First-principles data

| Crystal | Symmetry | Case | Functional | Remark | Result | experimental value |
|---|---|---|---|---|---|---|
| 15R-SiC | - | under 10 GPa | DFT (r2SCAN) | - | average volume per atom 9.9 Å³/atom | SiC (P3m1) at ambient pressure: volume 10.34 Å³/atom (diffraction) |
| Ag₂TaAsO₆ | P-1, triclinic | - | GW (G0W0@r²SCAN) | - | calculated bandgap energy 3.57 eV | - |
| Mg3InN | Pm-3m | - | DFT (LDA) | - | bulk modulus B_0 79 GPa | - |
| Sr2MgWO6 | P-1 | - | hybrid DFT (HSE06) | - | calculated direct band gap 4.518 eV | Sr2MgWO6 (I4/m): optical gap 3.6 eV (onset of absorption, approximate) |
| Zr₄W | I4/m, tetragonal | - | EAM (force field) | without LO-TO splitting | ω_max(Γ) 207 1/cm | - |
| LuFCl2 | C2/c | - | PBEsol+SOC | - | conduction-band effective mass 0.94 m₀ | - |
| Ba₂Zn₂PSbF₂ | P4mm, tetragonal | - | r²SCANh | - | calculated bandgap energy 0.64 eV | - |
| Ba₂AuAs | R3m, rhombohedral | - | hybrid DFT (HSE06) | doubtful | hole effective mass (harmonic mean over directions) 1.620 m₀ | - |
| cubic perovskite YAlO3 | Pm-3m | - | SevenNet-l3i5 (machine-learned potential) | - | bulk modulus B_0 199 GPa | YAlO3 (GdFeO3-type perovskite, Pnma): bulk modulus 192 GPa (isothermal, from high-pressure compression) |
| Al₄P₃As | I-42m, tetragonal | - | PET-OMat-S (machine-learned potential) | - | average volume per atom 21.5 Å³/atom | - |
| ZrMoZn₆ | P4/mmm, tetragonal | - | BEEF-vdW | - | calculated bandgap energy 0.00 eV | - |
| pyroxene-type BiGaO₃ | - | - | DFT-PBEsol | without LO-TO splitting | ω_max(Γ) 704 1/cm | - |